Simulation summary

Within r²SCAN+D3(BJ), ZrSnS4 (Cm) is found to have a lattice constant a of 6.348 Å, a lattice constant b of 3.666 Å, a lattice constant c of 11.86 Å, a density of 4.067 g/cm³, a mean distance to the nearest neighbour of 2.566 Å and a mean distance from Zr to its 6 nearest neighbours of 2.562 Å.
Within r²SCAN, Hf₄N (Pm3̄m, no. 221) is found to have a lattice constant a of 4.498 Å, a density of 13.28 g/cm³, a mean distance to the nearest neighbour of 2.436 Å, a shortest distance from N to its first shell of neighbours of 2.249 Å and a longest distance from N to its first shell of neighbours of 2.249 Å.
When unstrained InNSc3 (Pm-3m) is measured, a = 4.45 Å (powder). antiperovskite InNSc₃ (-3% uniaxial strain parallel to [111]) was studied in r²SCAN, where its lattice constant a equals 4.428 Å, its density equals 5.048 g/cm³, its mean distance to the nearest neighbour equals 2.390 Å, its shortest distance from Sc to its first shell of neighbours equals 2.214 Å, its longest distance from Sc to its first shell of neighbours equals 2.214 Å and its mean transverse strain equals 0.579 %.
In the lab, ZnSnO3 (R-3) shows a = 5.284, c = 14.091 Å (powder, X-ray diffraction). Within r²SCAN, ilmenite zinc metastannate is found to have a lattice constant a of 5.299 Å, a lattice constant c of 14.06 Å, a density of 6.762 g/cm³, a mean distance to the nearest neighbour of 2.030 Å and a mean distance from Sn to its 6 nearest neighbours of 2.078 Å.